Calculated properties

At the DFT (LDA) level, rhombohedral Sb2Te3 [R-3m] (+1.2% shear strain between [1-100] and [11-20]) shows a computed Eg of 0.00 eV. When unstrained Sb2Te3 (tetradymite, R-3m) is measured, the band gap is 0.3 eV (298 K).
At the hybrid DFT (HSE06) level, hexagonal SiGe [P63mc] shows a computed Eg of 1.11 eV. When Si0.5Ge0.5 (alloy, amorphous) is measured, the optical gap is 1.45 eV (film, hydrogenated a-Si,Ge:H, about 50 at.% Ge, glow discharge, Tauc plot).
At the hybrid DFT (HSE06) level, monoclinic Co2Al5 [C2/m] shows a computed Eg of 0.00 eV.
At the vdW-DF2 level, orthorhombic HfNAt [Pmmn] shows a computed Eg of 1.28 eV.
At the DFT (r2SCAN) level, MgAg2GeO4 [I-4] shows a computed Eg of 0.82 eV.
According to r²SCAN+D3(BJ)-ATM, CsHS [P21/m] has a computed Eg of 3.66 eV.
According to DFT (LDA), 2H-SiC [P63mc] (+1.2% uniaxial strain along [1-100]) has a computed Eg of 2.13 eV. As measured, unstrained SiC (2H, P63mc) has a band gap of 3.3 eV.
According to v2-sregTM, rhombohedral ScInAl2N4 [R-3m] has a computed Eg of 1.66 eV.
According to DFT (PBEsol), tetragonal WAuNi2 [I-4m2] has a computed Eg of 0.00 eV.
At the hybrid DFT (HSE06) level, tetragonal SrMgPdGe2 [I-4m2] shows a computed Eg of 0.00 eV.
According to B3PW91, trigonal silicon diselenide [P-3m1] has a computed Eg of 1.50 eV. Experimentally, SiSe2 (phase not stated) has a band gap of 2.4 eV.
At the DFT (PBEsol) level, tetragonal W2Rh2CuAl3 [P4mm] shows a computed Eg of 0.00 eV.
According to hybrid DFT (HSE06), rhombohedral germylrubidium [R3m] (cell parameters taken from CsGeH3) has a computed Eg of 2.72 eV.
According to DFT (r2SCAN), trigonal La6Cu2SiGeSe14 [P3] (uniaxial ε_[1-100] = -3.6%, ε⊥ = 0) has a computed Eg of 1.68 eV.
According to vdW-DF3-opt1, WRu2Ga [P4/mmm] has a computed Eg of 0.00 eV.
At the hybrid DFT (HSE06) level, rhombohedral IGZO [R3m] shows a computed Eg of 2.96 eV. Measurements on InGaZnO4 (R-3m) find a band gap of 3.27 eV (powder, optical gap).
At the r²SCAN+D3(BJ) level, GaBr2I [P-1] (at 6 GPa) shows a computed Eg of 2.54 eV.
At the SCAN+rVV10 level, hexagonal BaHfAu2Ga2 [P-6m2] shows a computed Eg of 0.00 eV.
At the hybrid DFT (HSE06) level, rhombohedral Hf2V3Co [R-3m] (-1% [11-20] uniaxial strain) shows a computed Eg of 0.00 eV.
According to hybrid DFT (HSE06), hexagonal Zn4InGaO7 [P63/mmc] (+1% [1-100] uniaxial strain) has a computed Eg of 2.77 eV. When Zn4InGaO7 (amorphous) is measured, the optical gap is 2.85 eV (298 K, nominal target composition, film Zn content differs, Tauc plot).
According to WC, tetragonal LiCo2P2 [I4/mmm] (cell parameters taken from MgCo2P2) has a computed Eg of 0.00 eV.
According to hybrid DFT (HSE06), orthorhombic Ga6PAs5 [C222] has a computed Eg of 1.59 eV.
According to HSE06+D3, tetragonal Bi2OS2 [P4/nmm] (under biaxial strain of +3% in the (110) plane) has a computed Eg of 1.23 eV. In experiments on Bi2OS2 (P4/nmm), the optical gap is 0.99 eV (from a Tauc plot that assumes a direct transition, at an unstated temperature, by diffuse reflectance, on a powder).
According to DD-r²SCANH, tetragonal KNaLi2Se2 [P4mm] (cell parameters taken from KNaLi2S2) has a computed Eg of 4.42 eV.
At the hybrid DFT (HSE06) level, Y2LaSi6 [P6/mmm] shows a computed Eg of 0.00 eV.
According to DFT (LDA), trigonal CaInVF6 [P312] has a computed Eg of 0.00 eV.
At the DFT (PBEsol) level, Mn2Pt3Cu [P4/mmm] shows a computed Eg of 0.00 eV.
According to DFT (r2SCAN), Li2HgSiS2Se2 [C2] has a computed Eg of 1.84 eV.
According to hybrid DFT (HSE06), orthorhombic Co2ZnGe [Cmmm] has a computed Eg of 0.00 eV.
According to rVV10, orthorhombic Ag2ZnSiS2Se2 [Fmm2] has a computed Eg of 0.39 eV.
At the hybrid DFT (HSE06) level, trigonal HfZrO [P3m1] ([0001]–[1-100] shear strain: +2.4%) shows a computed Eg of 0.00 eV.
According to WC, tetragonal HfCoGe2 [P4/nmm] has a computed Eg of 0.00 eV.